First-principles data

| crystal | symmetry | measured | method | remark | heat of formation [eV per atom] |
|---|---|---|---|---|---|
| HgCd4STe4 | R3m | - | PBEsol | - | -0.36 |
| RuCr3VMn3 | Pmmm | - | PBEsol | doubtful | 0.03 |
| TiHfSiGeO8 | Imm2 | - | r2SCAN | - | -2.90 |
| RhLaMgSi2 | I-4m2 | - | PBEsol | - | -0.76 |
| Sb2O3 | Pccn | formation enthalpy -708.7 kJ/mol (298 K, assessed thermochemical value) | r2SCAN+D3(BJ) | doubtful: it includes the strain energy of another functional's geometry | -1.49 |
| copper indium telluride | Pmn2_1 | CuInTe2 (I-42d): formation enthalpy -107.1 kJ/mol, or -0.2775 eV/atom | r2SCAN+SOC | doubtful: it includes the strain energy of another functional's geometry | -0.31 |
| MgSbSe2I | C2/m | - | LDA | doubtful: it includes the strain energy of another functional's geometry | -0.80 |
| Sn3Pd2RhY3 | P-62m | - | LDA | doubtful: it includes the strain energy of another functional's geometry | -0.99 |
| InHgTlBr6 | P312 | - | LDA | doubtful: it includes the strain energy of another functional's geometry | -0.94 |
| Al5Zn3 | R-3m | - | PBEsol | - | 0.03 |
| SnBe2SiAs4 | I-4 | - | HSE06 | - | -0.27 |
| zinc germanate | I-42d | - | WC | doubtful: it includes the strain energy of another functional's geometry | -1.56 |
| RbScO2 | I-42d | - | HSE06 | - | -2.79 |
| Pt2MoSe4STe | P1 | - | rev-vdW-DF2 | - | -0.31 |
| Mo3KTe3 | P6_3/m | - | PET-OMat-S (machine-learned potential) | - | -0.51 |
| LaCaSe2 | P4/mmm | - | PBEsol+D3 | - | -2.00 |
| Zr4RhGa | I422 | - | r2SCAN+D3(BJ)+SOC | doubtful: it includes the strain energy of another functional's geometry | -0.57 |
| NiCo3Se2S6 | C2/m | - | rVV10 | - | -0.39 |
| Zr3Ni4Si4 | Immm | - | PET-OMat-S (machine-learned potential) | - | -0.88 |
| WRh4Pt4 | I4/mmm | - | LDA | doubtful: it includes the strain energy of another functional's geometry | -0.20 |
| Bi2CaSrO6 | R3 | - | LDA | doubtful: it includes the strain energy of another functional's geometry | -2.13 |
| Re2Mo3S10 | Cm | - | BEEF-vdW | doubtful: it includes the strain energy of another functional's geometry | -0.65 |
| Au5Lu3 | P-62m | - | optB88-vdW | - | -0.81 |
| NiPdCo3Fe5 | P4mm | - | vdW-DF | doubtful: it includes the strain energy of another functional's geometry | 0.02 |